Computed values

formula, space group, system, measured, functional, remark, result
Cd₂Pb₄SeS₃Te₂, Cm, -, -, MACE-MPA-0 (machine-learned potential), -, shear sound speed (polycrystalline) 1.451 km s⁻¹; Debye temperature from elastic constants 159.6 K
Pt₂ZrS₅Se, Cm, -, -, SCAN+rVV10, doubtful, average electron effective mass 0.70 m0
SnTlI₃, R-3, -, -, PET-OMat-S (machine-learned potential), -, E_form -0.71 eV per atom
In₂As, P6₃/mmc, -, -, DFT-r2SCAN, -, cell volume per atom 23.9 Å³ per atom
ordered Ge₀.₁₂₅Si₀.₈₇₅, P3m1, -1% (10-10) biaxial strain, -, GFN1-xTB (tight binding), -, strain energy E_s 2.388 meV/atom; ⟨σ_∥⟩ (tension positive) -1.738 GPa
Ga₂Zn₂Pt₂Ag, R-3m, -, -, DFT-r2SCAN, -, e-ph resistivity at 300 K (I ∥ ab) 8.611 μΩ·cm; c-axis resistivity due to electron-phonon scattering at 300 K 41.92 μΩ·cm; dimensionless electron–phonon coupling λ_el-ph 0.426; mean free path l_e of conduction electrons at 300 K 11.51 nm
AgPtPd₂, P4/mmm, -, -, DFT-PBEsol, -, cell volume per atom 15.1 Å³ per atom
AlGa₃P₂Sb₂, Amm2, -, -, DFT-r2SCAN, without LO-TO splitting, ω_max(Γ) 402 cm-1
ZnCd₃Mg₂Se₆, P-4m2, -, -, DFT-PBEsol, doubtful, "relative permittivity ε_r (electronic contribution, averaged over directions) 6.502; κ_l,avg (300 K) 5.329 W/(m·K); phonon thermal conductivity κ_ph in the plane normal to c at 300 K 5.908 W/(m·K); κ_L along the c axis at 300 K 4.169 W/(m·K); average lattice thermal conductivity of the isotopically pure crystal at 300 K 5.451 W/(m·K); static refractive index n(0) averaged over directions 2.550"
In2Al3N5, R-3m, +2% uniaxial strain along [11-20], -, DFT-PBEsol, -, cell volume per atom 10.1 Å³ per atom
Rh₂LaSiAs, I4mm, -, -, DFT-PBEsol, -, E_form -1.05 eV per atom
Mg4ZnS4Se, R3m, -, -, MACE-MPA-0 (machine-learned potential), without LO-TO splitting, ω_max(Γ) 392 cm-1
PdRb₂S₂, Immm, +1% [100] uniaxial strain, -, DFT-r2SCAN, -, cell volume per atom 26.6 Å³ per atom
Ir3Ga2Al, P4/mmm, +0.75% biaxial strain in the (001) plane, -, DFT-r2SCAN, -, strain energy E_s 1.897 meV/atom; ⟨σ_∥⟩ (tension positive) 2.652 GPa
B₂Al₃P₃Sb₂, R3m, -, -, DFT-PBEsol, -, lowest zone-centre optic mode frequency (negative when imaginary) 39.56 cm-1
fergusonite NbLaO₄, -, "uniaxial strain ∥ [001]: +1.6%, transverse dimensions constant", "unstrained NbLaO4 (monoclinic fergusonite, C2/c): band gap 4.35 eV (powder, UV-vis diffuse reflectance)", DFT-HSE06, -, calculated smallest direct gap 5.408 eV
Ti5NbCN5, P3m1, -, -, r2SCAN+D3(BJ)-ATM, -, cell volume per atom 9.7 Å³ per atom
GaPtNiCa₂, Imm2, -, -, DFT-HSE06, -, calculated band-gap energy 0.00 eV
AcMgSiBr, R-3m, using the MgAcGeBr cell parameters, -, HSE06+D3(BJ), -, calculated smallest direct gap 1.510 eV
MnCaSe₂O₈, C2/m, using the CaMnS₂O₈ cell parameters, -, DFT-r2SCAN, -, magnetic moment per atom 0.42 μB/atom
Ru₂CaS₆, P-31m, -, -, MACE-MPA-0 (machine-learned potential), -, B_0 72 GPa
AsSCl, P21/m, -, -, AFQMC, -, E_coh per atom 2.840 eV per atom
ZnGeO₃, Amm2, +3% [010] uniaxial strain, -, DFT-PBEsol, -, strain energy E_s 7.566 meV/atom; uniaxial stress σ (positive in tension) 5.942 GPa
ZrSrSO₆, P312, shear strain of +3.6% between the [11-20] and [0001] directions, -, PET-OMat-S (machine-learned potential), -, strain energy E_s 1.948 meV/atom; shear stress 1.243 GPa